Calculated properties

r²SCAN gives Pb [Fm-3m] a ⟨v_F⟩ of 14.52 10⁵ m/s, a directionally averaged bare plasma frequency of 9.458 eV and a direction-averaged ρλ of 8.217 10⁻¹⁶ Ω m². Measurements on it find a plasma energy of 7.36 eV (from a Drude fit to permittivity).

GGA-PBEsol gives nickel an average DOS within approximately ±0.2 eV of the Fermi level of 1.735 states/eV per atom, a ⟨v_F⟩ of 2.784 10⁵ m/s, a spin polarization P close to the Fermi level of -79.52 % and a maximum local spin moment of 0.629 Bohr magnetons. Measurements on Ni (Fm-3m) find an ordered moment of 0.6 μB (for Ni, reduced to saturation at 0 K).

r²SCAN predicts that L12 lanthanum tristannide [Pm3̄m, No. 221] (remark: doubtful) has an average DOS within approximately ±0.2 eV of the Fermi level of 0.559 states/eV per atom and a ⟨v_F⟩ of 6.609 10⁵ m/s.

PBE+rVV10L predicts that ordered Hf₀.₅Ti₀.₅ [Cmmm, No. 65] has an average DOS within approximately ±0.2 eV of the Fermi level of 1.898 states/eV per atom.

GGA-PBE predicts that ZrCaP₂ [R3̄m, No. 166] has an average DOS within approximately ±0.2 eV of the Fermi level of 0.151 states/eV per atom and a ⟨v_F⟩ of 5.668 10⁵ m/s.

GGA-PBEsol predicts that GaB₄N₃P₂ [R3m, No. 160] (biaxially strained by +2% in the (0001) plane) has a volume per atom of 9.6 Å³/atom.

GGA-PBEsol predicts that PbCd₃ [R3̄m, No. 166] has a volume per atom of 23.9 Å³/atom.

r²SCAN gives ordered HgSe₀.₅Te₀.₅ [R3m, No. 160] (remark: without LO-TO splitting) a highest Γ-point phonon frequency of 158 cm-1.